InNaCs2F6 (space group Fm-3m, cubic)
functional: PET-OMAD-S (machine-learned potential)
cell volume per atom: 17.5 Å3/atom
measured: volume 17.65 Å³/atom (diffraction)

RbO3Br (space group R3m, rhombohedral), biaxial ε_∥ = -0.5%, (0001) plane
functional: PBEsol
remark: without LO-TO splitting
highest Γ-point phonon frequency: 772 cm⁻¹

VTaC2 (space group P-6m2, hexagonal)
functional: PBEsol
mean density of states in a window of roughly ±0.2 eV centred on E_F: 0.566 states/eV per atom
mean Fermi velocity ⟨v_F⟩: 4.496 10⁵ m/s
G_VRH: 81.01 GPa
aggregate Young's modulus Y (VRH): 220.1 GPa
intraband plasma frequency ω_p (isotropic average): 5.482 eV
Drude ħω_p (ab-plane component): 4.708 eV

GaInN2 (space group P-4m2, tetragonal), +2.4% strain applied along the [001] axis
functional: PW91
cell volume per atom: 13.9 Å3/atom

AuMo (space group Pm-3m, cubic)
functional: PBEsol
cell volume per atom: 16.3 Å3/atom

rock-salt LiCl (space group Fm-3m), at 4 GPa
functional: r2SCAN
calculated VBM–CBM gap: 7.72 eV
measured: LiCl (rock salt, Fm-3m) at ambient pressure: band gap 9.4 eV (mostly low-temperature values)

sphalerite (ZnS)
functional: GLLB-SC
calculated VBM–CBM gap: 3.74 eV
measured: band gap 3.7 eV (sphalerite, 0 K)

TiTaMoAl (space group P4mm)
functional: PBEsol
bulk modulus B_0: 169 GPa

γ-CuTi (space group P4/nmm, tetragonal), biaxial ε_∥ = -1.2%, (110) plane
functional: SevenNet-0 (machine-learned potential)
cell volume per atom: 14.2 Å3/atom
measured: unstrained CuTi (P4/nmm): volume 14.22 Å³/atom (diffraction)

MgGeN2 (space group P3m1, trigonal), biaxial ε_∥ = -3%, (0001) plane
functional: PET-OMAD-S (machine-learned potential)
E_strained − E_unstrained: 23.27 meV/atom
mean in-plane stress σ_∥ (positive = tensile): -10.95 GPa

AlAs, -1% strain applied along the [111] axis
functional: GFN1-xTB (tight binding)
E_strained − E_unstrained: 0.660 meV/atom
uniaxial stress (+ tensile, − compressive): -0.971 GPa

BN (space group P-6m2, hexagonal), biaxial ε_∥ = -4.5%, (0001) plane
functional: r2SCAN
remark: doubtful
hole effective mass (harmonic mean over directions): 0.883 m_e

Zr3CN2 (space group I4/mmm, tetragonal)
functional: PBEsol
ρ_0λ within the basal plane: 8.858 10⁻¹⁶ Ω m²
out-of-plane (c-axis) ρλ product: 14.57 10⁻¹⁶ Ω m²
Voigt-Reuss-Hill Poisson ratio ν_VRH: 0.224
longitudinal sound speed in the polycrystalline material: 8.276 km s⁻¹
S-wave velocity of the polycrystalline material: 4.934 km s⁻¹
θ_D from the mean sound velocity: 708.1 K

W2CSi (space group P-6m2, hexagonal)
functional: PBEsol
unit-cell parameter a: 2.969 angstrom
c-axis length: 6.502 angstrom
mass density: 13.64 g/cm3
nearest-neighbor distance averaged over all atoms: 2.288 angstrom

K2S (space group Fm-3m)
functional: PBEsol
cell volume per atom: 32.6 Å3/atom
measured: volume 33.65 Å³/atom (diffraction)

zircon-type VLuO4 (space group I41/amd, tetragonal), pressurized to 3 GPa
functional: LDA
calculated direct band gap: 2.969 eV
measured: VLuO4 (I41/amd) at ambient pressure: band gap 3.8 eV (single crystal)

K3CsH4 (space group Pm-3m, cubic)
functional: r2SCAN+D3(BJ)
cell volume per atom: 25.1 Å3/atom

α-WC, -2.4% strain applied along the [0001] axis
functional: PBEsol
average transverse strain: 0.482 %

damiaoite (In2Pt)
functional: PBE
ΔH_f: -0.48 eV atom⁻¹

LiF, pressurized to 1.5 GPa
functional: PBEsol
cell volume per atom: 7.9 Å3/atom
measured: LiF (Fm-3m) at ambient pressure: volume 8.17 Å³/atom (diffraction)

CuIrMo2 (space group Pmm2, orthorhombic)
functional: r2SCAN+D3(BJ)-ATM
mean density of states in a window of roughly ±0.2 eV centred on E_F: 0.658 states/eV per atom
mean Fermi velocity ⟨v_F⟩: 4.144 10⁵ m/s

AlInN2 (space group R3m, rhombohedral)
functional: PET-MAD-S 1.6 (machine-learned potential)
cell volume per atom: 12.9 Å3/atom

GaBP2 (space group P-4m2, tetragonal)
functional: PBE
electron effective mass: 0.26 m_e

ceria (CeO2) (space group Fm-3m), at 4 GPa
functional: HSE06
calculated VBM–CBM gap: 3.68 eV
measured: CeO2 (fluorite, Fm-3m) at ambient pressure: band gap 3.2 eV (single crystal, UV-visible absorption)